Computed values

We ran hybrid DFT (HSE06) on Na2TeI6 [P-31m] and found that its theoretical direct band gap is 2.46 eV. We ran r²SCAN+rVV10 on Rb3MnBr5 [Cmcm] and found that its theoretical direct band gap is 2.90 eV. When PNH3Cl3 [P-1] (spin polarization neglected) is calculated with r²SCAN+D4, the theoretical direct band gap is 3.77 eV. Experiment gives CaTiO3 (orthorhombic perovskite, Pnma) a smallest direct gap of 3.5 eV (Gamma-Gamma, approximate). We ran r²SCAN+U on CaTiO3 [R3c] and found that its theoretical direct band gap is 3.37 eV. As measured, Ag3AsO4 (P-43n) has a band gap of 1.55 eV (powder, diffuse reflectance) and a density of 6.657 g/cm³. We ran hybrid DFT (HSE06) on trisilver arsenate (Ag3AsO4) [P-43n] and found that its theoretical direct band gap is 1.45 eV and its mass density is 6.47 g/cm3. When Ba4NI4F [Pnnm] is calculated with hybrid DFT (HSE06), the theoretical direct band gap is 2.27 eV. We ran hybrid DFT (HSE06) on LiTlO2 [I4_1/amd] and found that its theoretical direct band gap is 2.52 eV. When Mg6PtO8 [Pmmm] is calculated with hybrid DFT (HSE06), the theoretical direct band gap is 4.31 eV. We ran hybrid DFT (HSE06) on TaOF3 [P-4] and found that its theoretical direct band gap is 6.28 eV. When Rb2KBF6 [Fm-3m] is calculated with hybrid DFT (HSE06), the theoretical direct band gap is 8.86 eV. We ran hybrid DFT (HSE06) on K3VSnAs4 [P21] and found that its theoretical direct band gap is 1.09 eV. When YMg3As3 [R3m] is calculated with hybrid DFT (HSE06), the theoretical direct band gap is 1.98 eV. When Na5ScO2F4 [P-3m1] is calculated with hybrid DFT (HSE06), the theoretical direct band gap is 6.13 eV. We ran hybrid DFT (HSE06) on RuOsP8 [P2_1] and found that its theoretical direct band gap is 2.13 eV. When WOI3 [P42/mnm] is calculated with r²SCAN+U+rVV10, the theoretical direct band gap is 0.81 eV. We ran hybrid DFT (HSE06) on Pb2BiO2I3 [P4mm] and found that its theoretical direct band gap is 2.00 eV. When ThOF2 [P63/mmc] is calculated with r²SCAN+rVV10, the theoretical direct band gap is 5.64 eV. In experiments on CrBr3 (R-3), the optical gap is 1.48 eV (1.6 K, photoluminescence). When CrBr3 [R-3] is calculated with hybrid DFT (HSE06), the theoretical direct band gap is 3.13 eV. As measured, CsLaZnTe3 (Cmcm) has a band gap of 2.12 eV (orthorhombic, approximate). We ran hybrid DFT (HSE06) on CsLaZnTe3 [Cmcm] and found that its theoretical direct band gap is 2.32 eV. When Sb4Te3Se3 [R3m] is calculated with hybrid DFT (HSE06), the theoretical direct band gap is 0.34 eV. When PbCdF6 [R-3] is calculated with hybrid DFT (HSE06), the theoretical direct band gap is 3.86 eV. We ran hybrid DFT (HSE06) on SiAsH [R3] and found that its theoretical direct band gap is 3.23 eV. In experiments on Li3PO4 (γ, Pnma), the band gap is 8.0 eV (single crystal). When β-lithium orthophosphate is calculated with hybrid DFT (HSE06), the theoretical direct band gap is 8.12 eV. When NaCdCl3 [R-3] is calculated with hybrid DFT (HSE06), the theoretical direct band gap is 5.34 eV. We ran r²SCAN+rVV10 on LuAgSe2 [P2_12_12_1] and found that its theoretical direct band gap is 1.52 eV. When Tl2ZnF4 [I4/mmm] is calculated with hybrid DFT (HSE06), the theoretical direct band gap is 4.79 eV. We ran DFT (r2SCAN) on La2MnAs2Se [Pmmn] and found that its theoretical direct band gap is 0.05 eV. We ran hybrid DFT (HSE06) on CsAuO2 [Cmcm] and found that its theoretical direct band gap is 3.65 eV and its bandgap calculated with spin–orbit coupling (SOC) is 3.37 eV. We ran hybrid DFT (HSE06) on LiLu2NbO6 [Pmn2_1] and found that its theoretical direct band gap is 5.21 eV and its mass density is 7.07 g/cm3. When PdI2Br2 [P2/c] is calculated with hybrid DFT (HSE06), the theoretical direct band gap is 0.25 eV. When NaCoS2 [P-3m1] is calculated with hybrid DFT (HSE06), the theoretical direct band gap is 2.57 eV. When KRhSn2S6 [P-31m] is calculated with hybrid DFT (HSE06), the theoretical direct band gap is 3.04 eV.